Simulation summary

DFT-HSE06 run on HgCd4Te5 (R3m, rhombohedral) finished: calculated Eg^dir = 1.03 eV, bandgap calculated with spin–orbit coupling (SOC) = 0.73 eV; vs lab value: HgCd4Te5 (alloy, F-43m): band gap 1.05 eV (300 K, optical transmission)
DFT-HSE06 run on Si3(BO3)4 (I-43d, cubic) finished: calculated Eg^dir = 8.07 eV
DFT-HSE06 run on MnGe3O8 (Immm) finished: calculated Eg^dir = 2.50 eV, bandgap calculated with spin–orbit coupling (SOC) = 2.50 eV
DFT-HSE06 run on tetragonal LaVO4 (I41/amd) finished: calculated Eg^dir = 4.60 eV
DFT-HSE06 run on MoB2S4 (R3m, rhombohedral) finished: calculated Eg^dir = 2.47 eV
r2SCANh run on AgCu5O3 (P-3m1, trigonal) finished: calculated Eg^dir = 1.43 eV, calculated density = 6.40 g/cm3, energy above the lowest-energy combination of other phases = 61 meV atom⁻¹
DFT-HSE06 run on GeTe2 (I-42d) finished: calculated Eg^dir = 1.59 eV
DFT-HSE06 run on zinc germanium nitride (Pmc21, orthorhombic) finished: calculated Eg^dir = 2.75 eV, bandgap calculated with spin–orbit coupling (SOC) = 2.75 eV, calculated density = 6.08 g/cm3, energy above the lowest-energy combination of other phases = 27 meV atom⁻¹; vs lab value: ZnGeN2 (Pna21): band gap 3.2 eV, band gap 3.2 eV (powder, diffuse reflectance at room temperature)
r2SCAN+U run on CuBe2CoO4 (R-3m, rhombohedral) finished: calculated Eg^dir = 2.92 eV
HSE06+D3 run on Zn2SbI (I-42d) finished: calculated Eg^dir = 2.18 eV, bandgap calculated with spin–orbit coupling (SOC) = 1.91 eV, calculated density = 5.31 g/cm3, energy above the lowest-energy combination of other phases = 72 meV atom⁻¹
r2SCAN+U run on spinel MnRh2O4 finished: calculated Eg^dir = 1.31 eV
DFT-HSE06 run on 2H-LiNbS2 finished: calculated Eg^dir = 1.97 eV
DFT-HSE06 run on Sc3InS6 (R3, rhombohedral) finished: calculated Eg^dir = 2.83 eV
DFT-HSE06 run on Ag2NiGa2Te5 (C2) finished: calculated Eg^dir = 1.27 eV, calculated density = 5.82 g/cm3, energy above the lowest-energy combination of other phases = 38 meV atom⁻¹
DFT-HSE06 run on MgGa2Te4 (I-4, tetragonal) finished: calculated Eg^dir = 2.44 eV
DFT-HSE06 run on RbErMgBr6 (P312, trigonal) (remark: 4f levels left out) finished: calculated Eg^dir = 5.66 eV, bandgap calculated with spin–orbit coupling (SOC) = 5.48 eV
DFT-HSE06 run on low-temperature 2H-barium manganite finished: calculated Eg^dir = 4.03 eV
DFT-HSE06 run on SnGe2Si (I-42d, tetragonal) finished: calculated Eg^dir = 1.05 eV, calculated density = 4.92 g/cm3, energy above the lowest-energy combination of other phases = 43 meV atom⁻¹
DFT-HSE06 run on NaBeP (P-6m2, hexagonal) finished: calculated Eg^dir = 2.41 eV
DFT-HSE06 run on 2H-silver gallium oxide (P63/mmc, hexagonal) finished: calculated Eg^dir = 3.47 eV, bandgap calculated with spin–orbit coupling (SOC) = 2.08 eV; vs lab value: AgGaO2 (α, delafossite, R-3m): band gap 2.38 eV; AgGaO2 (β, cristobalite structure, Pna21): band gap 2.18 eV
DFT-HSE06 run on zinc-blende ZnSe (F-43m) finished: calculated Eg^dir = 2.48 eV, bandgap calculated with spin–orbit coupling (SOC) = 2.34 eV; vs lab value: band gap 2.8 eV (0 K), band gap 2.58 eV (298 K, direct)
DFT-HSE06 run on Au2GaAlO4 (P-3m1, trigonal) finished: calculated Eg^dir = 2.68 eV, bandgap calculated with spin–orbit coupling (SOC) = 1.28 eV
DFT-HSE06 run on Ba3Ga3N5 (C2/c, monoclinic) finished: calculated Eg^dir = 2.63 eV, bandgap calculated with spin–orbit coupling (SOC) = 2.59 eV, calculated density = 6.02 g/cm3, energy above the lowest-energy combination of other phases = 8 meV atom⁻¹; vs lab value: density 6.004 g/cm³ (monoclinic, calculated from X-ray cell)
DFT-r2SCAN run on beryllium iodide (Fdd2, orthorhombic) finished: calculated Eg^dir = 4.82 eV
DFT-HSE06 run on Ag2B4O7 (Fdd2) finished: calculated Eg^dir = 4.01 eV, calculated density = 4.38 g/cm3, energy above the lowest-energy combination of other phases = 22 meV atom⁻¹
DFT-r2SCAN run on KNa3CaFe3(PO4)4 (Pm, monoclinic) finished: calculated Eg^dir = 1.19 eV
DFT-HSE06 run on Ag3Hg2AsI4 (I-4m2, tetragonal) finished: calculated Eg^dir = 1.18 eV, bandgap calculated with spin–orbit coupling (SOC) = 0.96 eV
DFT-HSE06 run on Cs2Li2HfO4 (C2/m, monoclinic) finished: calculated Eg^dir = 4.83 eV, bandgap calculated with spin–orbit coupling (SOC) = 4.77 eV, calculated density = 4.98 g/cm3, energy above the lowest-energy combination of other phases = 18 meV atom⁻¹
r2SCAN+U run on CdFe2F6 (P42/mnm, tetragonal) finished: calculated Eg^dir = 1.88 eV, bandgap calculated with spin–orbit coupling (SOC) = 1.88 eV
DFT-HSE06 run on CuAuGaAlTe4 (I-4) finished: calculated Eg^dir = 0.72 eV
DFT-HSE06 run on K3Na(TeO3)2 (P-3, trigonal) finished: calculated Eg^dir = 4.71 eV
DFT-HSE06 run on La2MgGeO6 (R-3) finished: calculated Eg^dir = 6.24 eV, bandgap calculated with spin–orbit coupling (SOC) = 6.10 eV, calculated density = 6.69 g/cm3, energy above the lowest-energy combination of other phases = 3 meV atom⁻¹